{"formula": "tantalum tungsten oxide (TaWO5)", "sg": "Amm2", "xc": "PBEsol", "density of states within about 0.2 eV of the Fermi level [states/eV per atom]": 0.424}
{"formula": "ZrNBr", "sg": "Pmmn", "case": "+1.6% biaxial strain in the (001) plane", "xc": "PBE+D3(BJ)", "calculated band gap [eV]": 1.66}
{"formula": "ZrSnS3Se", "sg": "P3m1", "xc": "vdW-DF2", "remark": "doubtful: it includes the strain energy of another functional's geometry", "formation energy [eV/atom]": -1.00}
{"formula": "indium gallium oxide (InGaO3)", "sg": "Cm", "case": "under biaxial strain of +3.6% in the (001) plane", "measured": "unstrained InGaO3 (β-Ga2O3 type, C2/m): band gap 3.3 eV (approximate)", "xc": "PBE0@PBE", "calculated smallest direct gap [eV]": 3.286}
{"formula": "ordered In0.5Ga0.5AlSe3", "sg": "R3", "case": "applied [0001]–[1-100] shear of +2.25%", "xc": "PBEsol", "remark": "doubtful: the gap is so narrow that the bands may be inverted", "hole mass (harmonic mean over directions) [m_e]": 0.485}
{"formula": "fluorite-type LaH2", "sg": "Fm-3m", "measured": "Debye temperature 243 K", "xc": "r2SCAN", "elastic constant C44 [GPa]": 51.50, "Poisson's ratio (Hill average)": 0.260, "longitudinal speed of sound in a polycrystal [km/s]": 4.686, "transverse speed of sound in a polycrystal [km/s]": 2.670, "elastic Debye temperature [K]": 357.0}
{"formula": "cadmium titanium tin oxide (Cd2TiSnO6)", "sg": "R3", "case": "+2% (0001) biaxial strain, out-of-plane dimension fixed", "xc": "PBEsol", "mean in-plane stress, positive in tension [GPa]": 7.543}
{"formula": "CsCl-type GdCu", "measured": "a = 3.518 Å (polycrystal, 295 K, powder X-ray diffraction)", "xc": "PBE", "density [g/cm³]": 8.461, "mean distance to the nearest neighbour [Å]": 3.042, "lattice constant a [Å]": 3.512, "mean distance from the Gd site to its 8 nearest neighbours [Å]": 3.042}
{"formula": "MgVPBr", "sg": "P4/mmm", "xc": "PBE", "largest spin moment on one atom [μB]": 2.470}
{"formula": "Zr3CN", "sg": "R-3", "case": "under biaxial strain of -2% in the (0001) plane", "xc": "LDA", "density of states within about 0.2 eV of the Fermi level [states/eV per atom]": 0.687}
{"formula": "barium strontium niobium oxide (Ba3SrNb2O9)", "sg": "P-3m1", "case": "under biaxial strain of +3% in the (0001) plane", "xc": "LDA", "electron effective mass [m_e]": 0.68}
{"formula": "GeBi2S2Te2", "sg": "I-4m2", "xc": "PBEsol", "volume [Å³/atom]": 27.1}
{"formula": "β-NiMn", "xc": "PBEsol", "density of states within about 0.2 eV of the Fermi level [states/eV per atom]": 0.765, "mean Fermi velocity [10⁵ m/s]": 3.556, "spin polarisation near the Fermi level [%]": -64.09, "largest spin moment on one atom [μB]": 3.418, "Drude plasma energy (mean over directions) [eV]": 5.586, "resistivity times mean free path, ρλ (mean over directions) [10⁻¹⁶ Ω m²]": 7.678}
{"formula": "ordered Ta0.5Nb0.5N", "sg": "C2", "case": "-3.6% uniaxial strain parallel to [100]", "xc": "PBE0@PBE", "remark": "doubtful: the step to a band edge, which was taken from another method's bands, may not hold here", "calculated band gap [eV]": 1.66}
{"formula": "ordered KBr0.5I0.5", "sg": "P4/mmm", "xc": "HSE06", "calculated smallest direct gap [eV]": 5.164}
{"formula": "Ca2OF2", "sg": "Cmmm", "xc": "PBEsol", "volume [Å³/atom]": 14.4}